{"compound": "monoclinic arsenic telluride", "method": "rVV10", "bulk modulus [GPa]": 28, "expt.": "bulk modulus = 24 GPa (powder, high-pressure X-ray diffraction)"}
{"compound": "NdB6", "space_group": "Pm-3m", "method": "r2SCAN", "lattice constant a [Å]": 4.127, "expt.": "a = 4.1 Å (D2_1 (CaB6 type))"}
{"compound": "grossular (Al2Ca3Si3O12)", "method": "SCAN", "isotropic shear modulus [GPa]": 109, "isotropic Young's modulus [GPa]": 271, "isotropic Poisson's ratio": 0.241, "elastic constant C11 [GPa]": 332, "elastic constant C12 [GPa]": 95.6, "elastic constant C13 [GPa]": 95.6, "expt.": "shear modulus = 108.9 GPa (cubic garnet, single crystal, Brillouin spectroscopy), Poisson's ratio = 0.234 (295 K, Voigt-Reuss-Hill average of measured elastic constants), C11 = 321.7 GPa (grossular, garnet, single crystal, 298 K, 99 mol% grossular), C12 = 91.2 GPa (grossular, garnet, single crystal, 298 K, 99 mol% grossular)"}
{"compound": "YCsTe3O8", "space_group": "R-3, no. 148", "system": "geometry: r2SCAN", "method": "an optimally tuned hybrid with spin-orbit coupling", "calculated least direct gap [eV]": 5.53}